DFT results

| Formula | Symmetry | Case | Functional | Remark | Result | experiment |
|---|---|---|---|---|---|---|
| KAuCdS2 | P2/c | - | PET-OMat-S+D3(BJ) (machine-learned potential) | - | volume 25 Å³/atom | - |
| LaPtIn4Ga2 | P4/mmm | -3% biaxial strain in the (001) plane | PET-OMat-S (machine-learned potential) | - | energy relative to the unstrained cell 7.550 meV/atom; mean in-plane stress, positive in tension -1.655 GPa | - |
| MoSrS$_{3}$ | Pm$\bar{3}$m | under 1.5 GPa | LDA | - | volume 20 Å³/atom | - |
| Fe$_{4}$Pd | C2/m | at the lattice parameters of PdNi$_{4}$ | r2SCAN | - | density of states within about 0.2 eV of the Fermi level 0.743 states/eV per atom; spin polarisation near the Fermi level -67.43 %; largest spin moment on one atom 2.827 μB | - |
| RuK$_{2}$F$_{6}$ | P$\bar{3}$m1 | - | PBEsol+SOC | - | theoretical band gap 0.0 eV | - |
| GaAlPt$_{2}$Rh | Cmmm | (100) plane strained biaxially by +2.4% | r2SCAN | - | volume 15 Å³/atom | - |
| Co7RhNi2 | P3m1 | - | MACE-MPA-0 (machine-learned potential) | - | formation energy 0.0 eV/atom | - |
| Al$_{6}$NiCuRh$_{4}$ | C2/m | - | PBEsol | - | volume 13 Å³/atom | - |
| In$_{2}$Au$_{2}$Sb | P$\bar{3}$m1 | (0001) plane strained biaxially by -2% | PBEsol | doubtful | density of states within about 0.2 eV of the Fermi level 0.364 states/eV per atom; energy relative to the unstrained cell 1.677 meV/atom | - |
| ZnRbAs | P6$_{3}$/mmc | - | HSE06 | - | lattice constant a 4.265 Å; lattice constant c 11.05 Å; density 4.306 g/cm³; mean distance to the nearest neighbour 2.876 Å | - |
| Hg$_{3}$Mg$_{2}$Te$_{5}$ | I$\bar{4}$m2 | - | r2SCAN+rVV10 | - | volume 34 Å³/atom | - |
| Ta$_{4}$Sn$_{4}$TeSe$_{3}$ | I4mm | (001) plane strained biaxially by +2% | rev-vdW-DF2 | - | density of states within about 0.4 eV of the Fermi level 0.403 states/eV per atom | - |
| TlMoF$_{6}$ | R$\bar{3}$ | - | MS-B86bl | - | density of states within about 0.2 eV of the Fermi level 0.704 states/eV per atom; spin polarisation near the Fermi level 100 %; largest spin moment on one atom 0.870 μB | - |
| PbSrBa$_{2}$S$_{4}$ | P2/m | at the lattice parameters of Ba$_{2}$SrCaS$_{4}$ | r2SCAN | doubtful | mean electron effective mass 0.48 m_e | - |
| PtCo$_{3}$ | I4/mmm | - | PBEsol | - | lattice constant a 3.606 Å; lattice constant c 14.40 Å; density 13.19 g/cm³; mean distance to the nearest neighbour 2.547 Å; shortest distance from Co to its first shell of neighbours 2.546 Å; longest distance from Co to its first shell of neighbours 2.550 Å | - |
| Fe$_{6}$TiGe$_{4}$Si$_{2}$ | P6/mmm | uniaxial strain ∥ [1$\bar{1}$00]: +3%, transverse dimensions constant | PBEsol+DMFT | - | theoretical band gap 0.0 eV | - |
| ZnCd$_{3}$S$_{3}$Te | P3m1 | - | Stillinger-Weber (force field) | - | lowest optical phonon at the zone centre (negative if imaginary) 47.68 cm⁻¹ | - |
| silver tetracyanoborate | P$\bar{4}$3m | - | WC | doubtful | hole mass (harmonic mean over directions) 4.078 m_e | - |
| MgRh6Ni | C2/m | - | LDA (VWN) | - | net magnetic moment 0.0 μB/atom | - |
| Zn$_{2}$Cd$_{2}$MgO$_{5}$ | I$\bar{4}$m2 | (001) plane strained biaxially by -0.8% | MACE-MPA-0 (machine-learned potential) | - | volume 14 Å³/atom | - |
| Mo$_{2}$TiGe$_{2}$ | P4/mbm | - | PBEsol | - | density of states within about 0.2 eV of the Fermi level 0.759 states/eV per atom | - |
| Ge$_{2}$H$_{12}$Al$_{2}$N$_{2}$ | P2$_{1}$/c | - | r2SCAN+rVV10 | - | theoretical smallest direct gap 3.764 eV | - |
| BeHg2Zn2Se5 | R3m | - | PET-OMat-S (machine-learned potential) | without LO-TO splitting | highest zone-center phonon frequency 510 cm-1 | - |
| NiAl | C2/m | (001) plane strained biaxially by +1.5% | PBEsol | - | volume 13 Å³/atom | unstrained NiAl (Pm-3m): volume 11.96 Å³/atom (diffraction) |